Calculated properties

- alpha-CuGaO2: PET-OMat-S+D3(BJ) (machine-learned potential) atomic volume 11.1 Å3/atom [experimental value: volume = 11.32 Å³/atom (diffraction)]
- tetragonal Ir2MnGa in P4/mmm: mBEEF formation enthalpy -0.42 eV atom⁻¹